Experiment gives unstrained Ag3AsO4 (P-43n) a band gap of 1.55 eV (powder, diffuse reflectance). At the DFT-HSE06 level, Ag3AsO4 (trisilver arsenate) (space group P-43n, #218) (ε_biax = +3% in the (001) plane) shows a theoretical lowest direct bandgap of 1.366 eV. Experiment gives Al2O3 (sapphire, R-3c) at ambient pressure a band gap of 9.0 eV (300 K). At the DFT-HSE06 level, theta-Al2O3 (space group C2/m) (at 3 GPa) shows a theoretical lowest direct bandgap of 7.035 eV.